Calculations on Li2TaNbO6 (space group R-3) with HSE06@PBE yield a theoretical band gap of 4.73 eV. In the lab, SnSSe (alloy, P-3m1) shows a band gap of 1.59 eV (nanostructure, diffuse reflectance). With HSE06@PBE, we obtain for SnSSe (space group P2_1/m) a theoretical band gap of 1.37 eV. Calculations on Zr5SiN8 (space group I-4) with HSE06@PBE yield a theoretical band gap of 2.55 eV. Experiment gives unstrained LiBiO3 (Pccn) an optical gap of 1.7 eV (diffuse reflectance). With BLYP, we obtain for LiBiO3 (space group R-3c) (+2% biaxial strain in the (0001) plane, other dimensions held) a theoretical band gap of 0.45 eV. Experimentally, FeSi (P213) has a band gap of 0.06 eV (ε, B20). Calculations on naquite (iron monosilicide) with HSE06 (remark: doubtful: the step to a band edge, which was taken from another method's bands, may not hold here) yield a theoretical band gap of 1.41 eV. Calculations on Ti2NF2I (space group Pmmm) with r2SCAN+rVV10 yield a theoretical band gap of 0.00 eV. As measured, K2As2SnS6 (P-3) has an optical gap of 1.89 eV (at an unstated temperature, by diffuse reflectance, on a powder). Calculations on K2As2SnS6 (space group P-3) (uniaxial [11-20] strain of +1.5%) with GW (G0W0@PBE) yield a theoretical band gap of 2.15 eV. With PBE, we obtain for ordered Mo0.5W0.5 (space group P3m1) (keeping the TiW lattice) a theoretical band gap of 0.00 eV.